Computed values

orthorhombic lanthanum orthotantalate
functional: DFT (PBE)
theoretical Eg (direct): 3.434 eV

monoclinic WMoSe4 in No. 12, atomically thin sheet, 1 monolayer
functional: HSE06@PBE
theoretical Eg (direct): 2.054 eV
expt.: bulk WMoSe4 (alloy, P63/mmc): smallest direct gap 1.56 eV (optical absorption at room temperature)

monoclinic SnSSe in No. 11, atomically thin sheet, thickness of 2 layers
functional: HSE03
theoretical Eg (direct): 1.487 eV

trigonal InScO3 (11-20) in No. 156, slab thickness = 6.7 Å
functional: HSE06 hybrid DFT
theoretical Eg (direct): 3.388 eV

rock salt silver monochloride (001) in No. 225, slab thickness = 21.8 Å
functional: PBE0@PBE
theoretical Eg (direct): 4.645 eV
expt.: bulk AgCl (Fm-3m): smallest direct gap 5.15 eV

tetragonal RbInS2 in No. 122
functional: DFT (PBEsol)
theoretical Eg (direct): 1.866 eV

MgGeAs2 in I-42d
functional: DFT (PBEsol)
theoretical Eg (direct): 0.689 eV

C in Fd-3m
functional: DFT (PBEsol)
theoretical Eg (direct): 5.570 eV
expt.: smallest direct gap 7.3 eV (ultraviolet reflectance with Kramers-Kronig analysis)

Na2S in Pnma
functional: r2SCAN meta-GGA
theoretical Eg (direct): 2.822 eV

orthorhombic ZnTiO3 (zinc metatitanate) in No. 33, (010)-oriented surface, slab thickness = 10.2 Å
functional: HSE06 hybrid DFT
theoretical Eg (direct): 4.265 eV
expt.: bulk ZnTiO3 (R-3): band gap 3.06 eV

zinc blende gallium mononitride in No. 216
functional: PBE0@PBE
theoretical Eg (direct): 3.678 eV
expt.: band gap 3.3 eV (zincblende, 0 K, direct)

beta-trisilicon tetranitride
functional: HSE06@PBE
theoretical Eg (direct): 6.038 eV
expt.: Si3N4 (γ, spinel, Fd-3m): band gap 5.05 eV (direct)

trigonal ScAl2N3 (0001) in No. 164, slab thickness = 12.7 Å
functional: HSE06 hybrid DFT
theoretical Eg (direct): 3.739 eV

monoclinic AgCuGeSe3 (010) in No. 8, slab thickness = 6.2 Å
functional: DFT (PBE)
theoretical Eg (direct): 0.621 eV

monoclinic KO3Cl in P21/m, (010) surface, 11.2 Å film
functional: HSE06@PBE
theoretical Eg (direct): 6.973 eV
expt.: bulk KO3Cl (P21/m): band gap 8.0 eV (reflection and photoemission yield spectra)

rutile-type silicon(IV) oxide (100), slab thickness = 10.6 Å
functional: DFT (PBE)
theoretical Eg (direct): 4.553 eV
expt.: bulk SiO2 (P42/mnm): optical gap 8.75 eV (single crystal, 290 K, optical absorption threshold)